Calculated properties

Within PBEsol, VRh$_2$Pt (No. 40) is found to have a formation energy from the elements of -0.45 eV atom⁻¹. Mg$_4$GaSn (No. 123) was studied in PET-MAD-S 1.6 (machine-learned potential), where its G$_{Hill}$ equals 30.40 GPa, its VRH Young's modulus equals 74.08 GPa, its elastic constant C$_{11}$ equals 84.65 GPa, its elastic constant C$_{12}$ equals 19.85 GPa, its elastic constant C$_{13}$ equals 26.07 GPa and its elastic constant C$_{33}$ equals 81.34 GPa. Ba$_4$ZnCd (No. 65) was studied in r2SCAN, where its cell volume per atom equals 45.8 A^3/atom. Within HSEsol, WC-type niobium nitride (-3% uniaxial strain along [11-20]) is found to have an energy relative to the unstrained structure of 18.87 meV/atom and a σ (uniaxial, tension positive) of -19.90 GPa. rutile hafnium oxide (No. 136) was studied in r2SCAN, where its mass density equals 9.397 g cm⁻³, its average nearest-neighbour interatomic distance equals 2.079 Å, its lattice parameter a equals 4.817 Å, its unit cell dimension c equals 3.206 Å and its mean nearest-neighbour (NN) distance of hafnium for a coordination number of 6 equals 2.080 Å. Experimentally, HfO2 (phase not stated) has a density of 10.2 g/cm³. Within PBEsol, Sr$_2$AuO$_2$Br (No. 166) is found to have a bulk modulus of 52 GPa. TeSe2 (C2) was studied in PET-OMAD-S+D3(BJ) (machine-learned potential) (remark: doubtful: it relaxed to a cell whose proportions differ from the given one's by over 8%), where its cell volume per atom equals 24.3 A^3/atom. LaRhSi$_2$ (No. 166) was studied in PBEsol, where its formation energy from the elements equals -0.97 eV atom⁻¹. Within r2SCAN, TiAl3-type Pd$_3$In (-1% biaxial strain in the (110) plane) is found to have a lattice parameter a of 4.129 Å, a unit cell dimension c of 7.446 Å, a mass density of 11.36 g cm⁻³, an average nearest-neighbour interatomic distance of 2.780 Å, a smallest first-neighbour distance of palladium of 2.780 Å and a maximum distance from Pd to its first-shell neighbors of 2.952 Å. Experiment gives unstrained Pd3In (I4/mmm) a = 4.1, c = 7.476 Å. MgSO4 (Pmn21) was studied in HSE06, where its theoretical minimum direct energy gap equals 7.976 eV. Ag$_2$HgSiTe$_4$ (No. 121) was studied in r2SCAN, where its mass density equals 6.277 g cm⁻³, its average nearest-neighbour interatomic distance equals 2.643 Å, its lattice parameter a equals 6.325 Å, its unit cell dimension c equals 12.63 Å and its mean nearest-neighbour (NN) distance of silver for a coordination number of 4 equals 2.767 Å. Within SevenNet-l3i5 (machine-learned potential), Sc$_6$O (No. 162) is found to have a G$_{Hill}$ of 41.48 GPa, a VRH Young's modulus of 113.0 GPa, an elastic constant C$_{11}$ of 199.4 GPa, an elastic constant C$_{12}$ of 112.7 GPa, an elastic constant C$_{13}$ of 107.1 GPa and an elastic constant C$_{33}$ of 183.1 GPa. Within PBEsol, Y3CuPbS7 (P63) is found to have an orientationally averaged effective hole mass (harmonic average) of 0.769 m_0, a G$_{Hill}$ of 27.75 GPa, a VRH Young's modulus of 72.39 GPa, an elastic constant C$_{11}$ of 117.2 GPa and an elastic constant C$_{12}$ of 45.70 GPa. YbCu$_2$Si$_2$ (No. 139) was studied in MACE-MPA-0 (machine-learned potential) (remark: without LO-TO splitting), where its highest optical phonon frequency at Γ equals 418 cm^-1. Within optPBE-vdW, MgHfCu4 (F-43m) is found to have a bulk modulus of 116 GPa. Within r2SCAN+rVV10, HgCd$_3$STe$_3$ (No. 156) (remark: doubtful: the gap is so narrow that the bands may be inverted) is found to have an orientationally averaged effective hole mass (harmonic average) of 0.112 m_0. BaYCuSe$_3$ (No. 63) (-3% biaxial strain in the (001) plane) was studied in PBEsol (remark: doubtful), where its mean high-frequency relative permittivity equals 8.268 and its zero-frequency electronic refractive index (directional average) equals 2.875. Within MACE-MPA-0 (machine-learned potential), Na2LaInTe4 (P2/m) is found to have a cell volume per atom of 33.2 A^3/atom. Within MACE-MPA-0 (machine-learned potential), Hf$_2$GaN (No. 160) is found to have a lowest zone-center optical phonon frequency (negative if imaginary) of 81.87 cm^-1. Within LDA (VWN), WMoSn (I4/mmm) is found to have a density of states within about 0.2 eV of the Fermi energy of 0.356 states/eV per atom. Ta$_2$Pd (No. 69) was studied in LDA, where its cell volume per atom equals 16.1 A^3/atom. Within GW (G0W0 from r2SCAN), CsK$_2$BiF$_6$ (No. 146) (at 1.5 GPa) is found to have a theoretical minimum direct energy gap of 7.735 eV. Within r2SCAN, HfZrCSb (No. 187) is found to have a cell volume per atom of 17.7 A^3/atom. SrCaCoAl (No. 8) was studied in r2SCAN, where its cell volume per atom equals 29.6 A^3/atom. Within PBEsol, VAu$_4$ (No. 12) is found to have a density of states within about 0.4 eV of the Fermi energy of 0.764 states/eV per atom and a maximum local spin moment of 2.021 μ_B. In experiments on VAu4 (I4/m), the ordered moment is 1 μB (for V, pulsed-field magnetization). Within optB88-vdW, scheelite-type barium tungstate (No. 88) (at 3 GPa) is found to have a theoretical electronic band gap of 4.74 eV. Within PBEsol, Nb (niobium) (No. 70) (-0.75% biaxial strain in the (010) plane) is found to have a lowest zone-center optical phonon frequency (negative if imaginary) of -34.91 cm^-1. tiemannite (mercury selenide) was studied in LDA, where its cell volume per atom equals 28.0 A^3/atom. When it is measured, the volume is 28.07 Å³/atom (diffraction). Within HSE06, HfZrHgIn (No. 139) (at 15 GPa) (remark: without LO-TO splitting) is found to have a highest optical phonon frequency at Γ of 242 cm^-1. InSnP (No. 216) was studied in r2SCAN, where its formation energy from the elements equals 0.43 eV atom⁻¹. Within SevenNet-l3i5 (machine-learned potential), Nb$_2$V$_3$Fe (No. 166) (-1.5% biaxial strain in the (0001) plane) is found to have a cell volume per atom of 14.5 A^3/atom. Zn2VN3 (Cmc21) was studied in MN12-SX, where its theoretical minimum direct energy gap equals 2.628 eV. In experiments on Zn2VN3 (alloy, P63mc), the band gap is 2.15 eV (film, optical transmittance edge).